Crystal, Space group, Functional, Cell volume per atom [A^3/atom], measured
ScMo2O6, P21/c, DFT (r2SCAN), 11.3, -
MnSb₂O₆, P321, r2SCAN+U, 11.9, volume 11.75 Å³/atom (diffraction)
CaNb₄O₈, Cm, hybrid DFT (HSE06), 12.2, -
Pd₄Ag₃, Immm, DFT (r2SCAN), 15.8, -
TiTe5, Cmcm, rev-vdW-DF2, 31.5, -
TiSCl, Pmmn, r2SCAN+rVV10, 19.9, -
Rb2CdSnO4, I-4, DFT (r2SCAN), 19.5, -
stannite Cu₂CdSnSe₄, I-42m, DFT (r2SCAN), 24.6, volume 24.26 Å³/atom (diffraction)